Computed values

SevenNet-l3i5 (machine-learned potential) run on UPtIn (space group P6̄2m, #189), +1.5% (101̄0) biaxial strain finished: energy relative to the unstrained cell = 3.365 meV/atom, mean in-plane stress, positive in tension = 1.598 GPa
GAM run on Cu3Au-type Mn₃Ge, -0.8% (111) biaxial strain finished: density of states within about 0.2 eV of the Fermi level = 1.224 states/eV per atom, mean Fermi velocity = 2.573 10⁵ m/s, spin polarisation near the Fermi level = -50.27 %, largest spin moment on one atom = 3.549 μB, energy relative to the unstrained cell = 1.361 meV/atom, mean in-plane stress, positive in tension = -1.011 GPa [experiment: unstrained Mn3Ge (Pm-3m): ordered moment 0.87 μB (powder, for Mn, saturation magnetisation per Mn)]
DFT-HSE06 run on In₂O₃ (diindium trioxide) (space group Cmc2₁, #36) (remark: doubtful) finished: hole mass (harmonic mean over directions) = 2.657 m_e
MACE-MPA-0 (machine-learned potential) run on Mn₂Co₂Al₇ (space group C2/m, #12), +2% (001) biaxial strain finished: volume = 14 Å³ per atom
vdW-DF-C09 run on HfNb₂MoC₄ (space group C2/m, #12), uniaxial ε_[001] = +1.5%, ε_⊥ = 0 finished: calculated band gap = 0.0 eV
DFT (LDA) run on KBiSTe (space group Cm, #8) finished: formation energy = -0.7 eV per atom
DFT-PBEsol run on WCo₂Zn (space group P4/mmm, #123), -2.4% (001) biaxial strain (remark: doubtful) finished: energy relative to the unstrained cell = 13.83 meV/atom
HISS run on Ni3Te4 (space group R-3m), at 10 GPa finished: calculated band gap = 0.0 eV
SevenNet-0 (machine-learned potential) run on MoCo2Pt (space group P4/mmm) finished: formation energy = -0.2 eV per atom
DFT-HSE06 run on RbCaCl3 (space group P4/mbm) finished: calculated smallest direct gap = 6.668 eV, hole mass (harmonic mean over directions) = 1.747 m_e
DFT-HSE06 run on brownmillerite Sr2In2O5 (space group Ima2), +0.8% biaxial strain in the (100) plane finished: calculated band gap = 2.3 eV
PET-OMAD-S (machine-learned potential) run on Ge₁₀SiC (space group Cm, #8) finished: shear modulus (Hill average) = 44.15 GPa, Young's modulus (Hill average) = 110.7 GPa, Poisson's ratio (Hill average) = 0.253, Vickers hardness (empirical estimate) = 6.666 GPa, longitudinal speed of sound in a polycrystal = 5.072 km/s, transverse speed of sound in a polycrystal = 2.915 km/s
SevenNet-l3i5+D3(BJ) (machine-learned potential) run on Sr₃Bi₂Se₄Te₂ (space group R3̄m, #166) finished: formation energy = -1.3 eV per atom
PBEsol+DMFT run on Ru₄Al (space group I4/m, #87) finished: calculated band gap = 0.0 eV
vdW-DF2 run on Ta7Fe (space group I4/mmm) finished: volume = 18 Å³ per atom
LC-ωPBE run on Y₃AlTe₆ (space group R3̄, #148), at 2 GPa finished: calculated band gap = 4.9 eV
DFT-PBEsol run on NaZnCdInS4 (space group P1), P1 order with 60% unlike pairs (remark: doubtful: it relaxed to a cell whose proportions differ from the given one's by over 8%) finished: volume = 24 Å³ per atom
DFT-PBEsol run on Ti6GaSi (space group P-6m2) finished: formation energy = -0.4 eV per atom
optB88-vdW run on Ti₂WAl₃ (space group Cmmm, #65) (remark: doubtful: it includes the strain energy of another functional's geometry) finished: formation energy = -0.3 eV per atom
DFT-PBEsol run on WTl₂OF₅ (space group I4mm, #107) finished: volume = 18 Å³ per atom
DFT (LDA) run on Au₂GeSe₃ (space group Cmc2₁, #36), +0.75% (100) biaxial strain finished: calculated band gap = 1.0 eV
HISS run on Ni₂Cu₃ (space group Immm, #71) (remark: doubtful: the cell isn't fully relaxed) finished: calculated band gap = 0.0 eV
DFT-r2SCAN run on Li₃SbS₃ (lithium thioantimonate(III)) (space group R3̄, #148), -1% (0001) biaxial strain finished: strain normal to the (0001) plane = 0.528 %
PET-MAD-S 1.6+D3(BJ) (machine-learned potential) run on ordered Cd₀.₂₅Hg₀.₇₅Se (space group R3m, #160) finished: elastic constant C44 = 10.38 GPa, Poisson's ratio (Hill average) = 0.385, longitudinal speed of sound in a polycrystal = 2.979 km/s, transverse speed of sound in a polycrystal = 1.289 km/s, elastic Debye temperature = 141.1 K
DFT-r2SCAN run on CsLiHgF₆ (space group P3̄1c, #163) finished: volume = 19 Å³ per atom
DFT-r2SCAN run on CuTa₂O₆ (copper(II) tantalate) (space group Cmmm, #65) finished: volume = 12 Å³ per atom
revTPSS run on BaPbZr2O6 (space group Amm2), on the lattice of BaPbTi2O6 finished: mean electron effective mass = 0.72 electron masses
DFT-PBEsol run on Mn2Pt3Ni3 (space group Cm) (remark: not the ground state) finished: density of states within about 0.2 eV of the Fermi level = 1.404 states/eV per atom, spin polarisation near the Fermi level = 5.81 %, largest spin moment on one atom = 2.849 μB
DFT-HSE06 run on orthorhombic CsPbBr3 (space group Pnma), -2% uniaxial strain along [001] finished: calculated smallest direct gap = 3.843 eV
DFT (LDA) run on Ni₅InP (space group P4/mmm, #123) finished: volume = 12 Å³ per atom
r2SCAN+D3(BJ) run on Ag₂Te₃ (space group R3̄m, #166) finished: formation energy = 0.0 eV per atom
DFT-PBEsol run on MgScRhPt (space group F4̄3m, #216) (remark: without LO-TO splitting) finished: highest zone-center phonon frequency = 303 cm⁻¹